Experiment gives WSi2 (I4/mmm) a highest zone-centre phonon of 450 cm⁻¹ (film, Raman scattering). We ran PET-MAD-S 1.6 (machine-learned potential) on tetragonal tungsten silicide (#139) (remark: without LO-TO splitting) and found that its ω$_{max}$(Γ) is 447 cm-1.

We ran PET-OMAD-S+D3(BJ) (machine-learned potential) on monoclinic AlN$_{6}$Sc$_{3}$Y$_{2}$ (#12) and found that its G$_{VRH}$ is 134.9 GPa and its Hill-averaged Young's modulus is 329.5 GPa.

We ran PBE on MoMn2Ni (R-3m) and found that its lattice constant a is 5.152 angstrom and its c is 19.00 angstrom.

We ran PBEsol+D3 on trigonal In$_{2}$SSe (#156) (remark: doubtful: it includes the strain energy of another functional's geometry) and found that its formation energy from the elements is -0.54 eV per atom.

When Zn4GeSiO8 (I-4) is calculated with r2SCAN, the volume per atom is 11.7 Å³/atom.

We ran PBE on trigonal hafnium(IV) selenide (#164) (keeping the HfS$_{2}$ lattice) and found that its average DOS within approximately ±0.2 eV of the Fermi level is 0.121 states/eV per atom.

We ran HSE06 on LiVF3 (P63/mmc) (on the lattice of LiTaF3) and found that its net magnetization is 0.60 μ_B/atom.

We ran r2SCAN on W5MoN6 (P-6m2) and found that its volume per atom is 10.2 Å³/atom.

When SrZrO3 (Pnma) at ambient pressure is measured, the volume is 13.79 Å³/atom (diffraction). When cubic strontium zirconium oxide (#221) (20 GPa) is calculated with PET-OMat-S (machine-learned potential), the volume per atom is 13.1 Å³/atom.

When wurtzite SiGe (P63mc) is calculated with HSE06, the calculated smallest direct gap is 0.985 eV.

We ran rev-vdW-DF2 on cubic NiPd$_{3}$ (#221) (remark: without LO-TO splitting) and found that its ω$_{max}$(Γ) is 234 cm-1.

We ran PET-OMAD-S (machine-learned potential) on rhombohedral Mo$_{6}$SbTe$_{8}$ (#148) and found that its single-crystal elastic constant C44 is 27.30 GPa, its ν$_{H}$ is 0.339, its polycrystalline longitudinal elastic wave velocity v$_{l}$ is 3.198 km/s, its polycrystalline shear wave velocity is 1.577 km/s and its Debye temperature Θ$_{D}$ from the average sound velocity is 182.3 K.

When cubic indium(I) oxide (#224) is calculated with PBE, the volume per atom is 22.7 Å³/atom.

We ran vdW-DF-cx on rhombohedral Bi$_{2}$CoFeO$_{6}$ (#146) (remark: doubtful: it includes the strain energy of another functional's geometry) and found that its formation energy from the elements is -1.32 eV per atom.

We ran SevenNet-0 (machine-learned potential) on orthorhombic GeO$_{8}$Si$_{2}$Sn (#44) (ε$_{biax}$ = +1% in the (010) plane) and found that its strain energy is 3.773 meV/atom and its mean in-plane normal stress in the tension-positive convention is 6.138 GPa.

When orthorhombic HfNb$_{3}$O$_{8}$ (#71) (ε$_{biax}$ = -2.4% in the (001) plane) is calculated with PBEsol, the volume per atom is 11.4 Å³/atom.

When orthorhombic MoS$_{8}$W$_{3}$ (#25) (ε$_{biax}$ = -2.4% in the (010) plane) is calculated with GFN1-xTB (tight binding), the strain energy is 14.52 meV/atom and the mean in-plane normal stress in the tension-positive convention is -5.906 GPa.

When monoclinic HfSi$_{4}$Ti$_{3}$ (#6) (under +1.5% shear between [100] and [010]) is calculated with PBE, the average DOS within approximately ±0.4 eV of the Fermi level is 0.392 states/eV per atom.

When trigonal AlAs$_{2}$Ga (#156) (ε$_{biax}$ = +2.4% in the (0001) plane) is calculated with CHGNet 0.3.0 (machine-learned potential), the volume per atom is 24.1 Å³/atom.

We ran PBE on monoclinic CoCuNiRh (#8) and found that its volume per atom is 12.2 Å³/atom.

When rhombohedral Cr$_{2}$MoN$_{5}$Ti$_{2}$ (#160) (keeping the ZrTi$_{2}$Cr$_{2}$N$_{5}$ lattice) is calculated with PBE, the average nearest-neighbor distance is 2.112 angstrom and the average distance from the Mo site to its 6 nearest neighbors is 2.199 angstrom.

We ran PBE on rhombohedral AsGaInP (#160) (ε$_{biax}$ = +2% in the (0001) plane) and found that its volume per atom is 25.9 Å³/atom.

When Zn2AsBr (P2) (+1.6% biaxial strain in the (001) plane, other dimensions held) is calculated with PBE+D3(BJ), the harmonic mean of the directional hole effective masses is 0.214 m0, the strain energy is 2.330 meV/atom and the mean in-plane normal stress in the tension-positive convention is 1.162 GPa.

When orthorhombic Dy$_{2}$Ge$_{2}$Ni$_{2}$Si (#63) is calculated with PBE, the formation energy from the elements is -0.77 eV per atom.

We ran PBE on Al4P3As (R3m) (-2% uniaxial strain along [1-100]) and found that its volume per atom is 21.3 Å³/atom.

When cubic AuNb$_{6}$Pt (#200) (ε$_{biax}$ = -2.4% in the (001) plane) is calculated with LDA, the average DOS within approximately ±0.2 eV of the Fermi level is 1.185 states/eV per atom.

When rhombohedral indium gallium zinc oxide (#160) is calculated with MACE-MPA-0 (machine-learned potential), the volume per atom is 12.2 Å³/atom.

When Co (cubic close-packed (fcc), nanocrystalline, Fm-3m) is measured, the ordered moment is 1.8 μB (film, 21.6 nm, for Co, 300 K, SQUID magnetometry). When cubic cobalt metal (#225) is calculated with r2SCAN, the average DOS within approximately ±0.2 eV of the Fermi level is 0.648 states/eV per atom, the mean magnitude of the group velocity on the Fermi surface is 5.397 10⁵ m/s, the spin polarization near E$_{F}$ is -60.68 % and the highest spin moment of any atom is 1.904 μ_B.

We ran PBEsol on chalcopyrite AIS (#122) (ε$_{biax}$ = +2% in the (110) plane) and found that its strain energy is 4.889 meV/atom and its mean in-plane normal stress in the tension-positive convention is 1.768 GPa.

We ran PBE on tetragonal CNTaZr (#123) (remark: without LO-TO splitting) and found that its ω$_{max}$(Γ) is 588 cm-1.

When monoclinic C$_{2}$Ge$_{3}$Si$_{4}$Sn (#8) (uniaxial strain ∥ [001]: +2%) is calculated with optB88-vdW, the average DOS within approximately ±0.2 eV of the Fermi level is 0.056 states/eV per atom.

When orthorhombic AlAsGaN (#25) is calculated with PBE, the volume per atom is 16.6 Å³/atom.